Computed values

According to PET-OMat-S (machine-learned potential), GaY$_{2}$H$_{9}$ in P$\bar{3}$m1 (remark: without LO-TO splitting) has a top optical phonon of 1816 cm-1. According to MACE-MPA-0 (machine-learned potential), Zn3SSe2 in I-4m2 (-2% uniaxial strain along [001]) (remark: without LO-TO splitting) has a top optical phonon of 275 cm-1. According to DFT (PBE), wurtzite InAs (remark: without LO-TO splitting) has a top optical phonon of 201 cm-1. Experiment gives InAs (P63mc) a highest zone-centre phonon of 217.2 cm⁻¹ (nanostructure, 78 K, Raman scattering). At the MACE-MPA-0 (machine-learned potential) level, Co2GePd2Si5 in P4mm (remark: doubtful: it relaxed to a cell whose proportions differ from the given one's by over 8%; without LO-TO splitting) shows a top optical phonon of 326 cm-1. At the r2SCAN+rVV10 level, PdTe$_{2}$ in Pa$\bar{3}$ (remark: without LO-TO splitting) shows a top optical phonon of 158 cm-1. According to SevenNet-l3i5 (machine-learned potential), AgZn$_{2}$GaS$_{4}$ in Pmn2$_{1}$ (remark: without LO-TO splitting) has a top optical phonon of 337 cm-1. According to SevenNet-0 (machine-learned potential), LiRuIn$_{2}$ in Fm$\bar{3}$m (remark: without LO-TO splitting) has a top optical phonon of 239 cm-1. At the DFT (PBE) level, a 2D slab of HfSeO (remark: without LO-TO splitting) shows a top optical phonon of 449 cm-1.